DFT results

LiNbO2 (P63/mmc)
functional: DFT (PBE)
volume: 9.7 A^3/atom
experiment: volume = 9.66 Å³/atom (diffraction)

rock-salt MgS, (110) face, slab thickness = 11.0 Å
functional: HSE06@PBE
calculated electronic band gap: 2.80 eV

BiGe2SbTe5 (Cm), (010) face, slab thickness = 12.3 Å
functional: DFT (PBEsol)
CBM depth below vacuum: 4.08 eV

Cs2F6Si (Fm-3m), (110) face, slab thickness = 6.3 Å
functional: DFT (PBE)
surface energy: 0.18 J/m^2

NaKCl2 (P4/mmm)
functional: DFT (PBEsol)
bulk modulus B0: 22 GPa

WZ AsIn, (10-10) face, slab thickness = 3.7 Å
functional: SevenNet-l3i5 (machine-learned potential)
surface energy: 0.37 J/m^2
experiment: AsIn (F-43m): surface energy = 0.43 J/m² (single crystal, (110) face, indentation)

MoO6W (Pm), 2D sheet, 2L
functional: HSE06@PBE
calculated electronic band gap: 2.33 eV

In9Ga3Se9TeS2 (P31m)
functional: PBE+D3(BJ)
hole effective mass (harmonic mean over directions): 0.142 m0
alloy formation enthalpy from the P3m1 parent compounds In3GaSe3S and In3GaSe3Te: -3.989 meV atom⁻¹

HfNbS6Zr (Cm)
functional: PBE+D3(BJ)
lattice parameter a: 12.95 angstrom
cell parameter along the b axis: 3.503 angstrom
unit cell dimension c: 8.360 angstrom
ρ_calc: 5.037 g/cm³
nearest-neighbor distance averaged over all atoms: 2.500 angstrom
lattice angle β of the conventional cell: 105.1 degrees

W5Ge2Si8 (C2/m)
functional: SevenNet-0 (machine-learned potential)
VRH shear modulus G: 58.48 GPa
Hill-averaged Young's modulus: 159.9 GPa

BiBr2P2V (Pm), 2D sheet, 1 monolayer
functional: HSEsol
remark: doubtful: this k-mesh is coarse for a metal
work function: 6.15 eV

BaO6SnSrTi (F-43m), lanthanum substitutional on barium, 1-in-4 replacement
functional: DFT (PBEsol)
remark: doubtful: it includes the strain energy of another functional's geometry
substitutional energy: -0.47 eV

Ga2YAl2N5 (Cm)
functional: PBE0@PBE
calculated electronic band gap: 2.56 eV

CHf2N (R-3m), (11-20) face, slab thickness = 4.8 Å
functional: DFT (PBEsol)
surface energy: 3.69 J/m^2

LaO8ScTa2 (Cm)
functional: DFT (PBEsol)
ρ_calc: 7.022 g/cm³
nearest-neighbor distance averaged over all atoms: 1.976 angstrom
lattice parameter a: 14.95 angstrom
cell parameter along the b axis: 3.889 angstrom
unit cell dimension c: 5.494 angstrom
lattice angle β of the conventional cell: 94.10 degrees

BaSrNb2O6 (Fm-3m), K substituting for Sr, 1 in 4
functional: DFT (PBE)
remark: doubtful
N(E) within ~0.4 eV of EF: 0.251 states/eV per atom